DFT results

Calculations on alpha-quartz SiO2 (space group P3221) with PBEsol+D3(BJ) yield a computed E<sub>g</sub> (direct) of 6.113 eV. In the lab, SiO2 (P42/mnm) shows an optical gap of 8.75 eV (single crystal, 290 K, optical absorption threshold).
With HSE06@PBE, we obtain for cubic Hf<sub>3</sub>GeO<sub>8</sub> (space group No. 215) ((111) biaxial strain, ε = -1%) a computed E<sub>g</sub> (direct) of 6.281 eV.